Computed values

## strontium yttrium tantalate (P2_1/c), external pressure of 12 GPa
vdW-DF results
calculated energy band gap: 4.09 eV
observed: Sr2YTaO6 (P21/c) at ambient pressure: band gap = 4.7 eV (powder, diffuse reflectance)

## S6 Sn1 Zr2 (P-3m1), biaxially strained by -3.6% in the (0001) plane
LDA results
calculated energy band gap: 0.45 eV

## C1 Cr2 Pt1 W1 (P4/mmm), biaxially strained by +1% in the (001) plane
LDA results
calculated energy band gap: 0.00 eV

## Cu13 Pd2 (P-1), biaxially strained by -1.5% in the (001) plane
HISS results
calculated energy band gap: 0.00 eV